{"formula": "orthorhombic CuLaO₄Sr", "sg": "Cmcm", "xc": "r2SCAN", "density ρ [g/cm3]": 6.399, "average nearest-neighbor distance [Å]": 2.113, "lattice parameter along the a axis [Å]": 5.403, "lattice constant b [Å]": 12.55, "c-axis length [Å]": 5.421}
{"formula": "cubic AuMn", "sg": "Pm3̄m", "xc": "LDA", "remark": "not the ground state", "DOS within ~0.2 eV of E_F [states/eV per atom]": 0.745, "mean carrier speed at the Fermi energy [10⁵ m/s]": 5.294, "spin polarization around the Fermi energy [%]": -54.51, "largest local spin magnetic moment μ_spin [Bohr magnetons]": 3.733, "expt.": "AuMn (body-centred tetragonal, c/a < 1, P4/mmm): ordered moment = 4.2 μB (for Mn)"}
{"formula": "AgCuAl4", "sg": "P4/mmm", "xc": "LAK", "DOS within ~0.2 eV of E_F [states/eV per atom]": 0.271}
{"formula": "O₂Ti(B)", "case": "uniaxial strain ∥ [010]: -3%", "xc": "r2SCAN", "volume [Å³ per atom]": 11.8, "expt.": "unstrained TiO2 (P42/mnm): volume = 10.38 Å³/atom (diffraction)"}
{"formula": "orthorhombic Cu₄FeSnTb", "sg": "Pnma", "xc": "PBE", "volume [Å³ per atom]": 15.8}
{"formula": "rhombohedral Pb₂SSe", "sg": "R3̄m", "case": "under biaxial strain of +4.5% in the (0001) plane", "xc": "PBE", "strain energy [meV per atom]": 24.64, "mean biaxial stress (tension positive) [GPa]": 2.995}
{"formula": "Heusler Co₂FeIn", "sg": "Fm3̄m", "xc": "PBEsol", "remark": "doubtful", "DOS within ~0.2 eV of E_F [states/eV per atom]": 0.330, "spin polarization around the Fermi energy [%]": 26.44}
{"formula": "Bi2FeAlO6", "sg": "R3", "case": "+4.5% shear strain between [1-100] and [0001]", "xc": "PBEsol", "average nearest-neighbor distance [Å]": 1.984, "shortest Fe nearest-neighbour distance [Å]": 1.935, "d_max from Fe to its first coordination shell [Å]": 2.241}
{"formula": "rhombohedral FeRu", "sg": "R3̄m", "xc": "LAK", "remark": "not the ground state", "DOS within ~0.2 eV of E_F [states/eV per atom]": 1.079, "mean carrier speed at the Fermi energy [10⁵ m/s]": 3.262, "spin polarization around the Fermi energy [%]": -0.06, "largest local spin magnetic moment μ_spin [Bohr magnetons]": 3.130}
{"formula": "KTlTeCl6", "sg": "P42/mmc", "case": "at 3 GPa", "xc": "PET-OMat-S (machine-learned potential)", "volume [Å³ per atom]": 26.6}
{"formula": "alpha-Cl₂Mg", "case": "under biaxial strain of +2.4% in the (0001) plane", "xc": "PBE+D2", "remark": "without LO-TO splitting", "highest phonon wavenumber at q = 0 (without LO–TO splitting) [cm⁻¹]": 319}
{"formula": "tetragonal BeCdPb₂Ti", "sg": "P4/nmm", "xc": "PBEsol", "spin polarization around the Fermi energy [%]": -5.06, "largest local spin magnetic moment μ_spin [Bohr magnetons]": 0.100}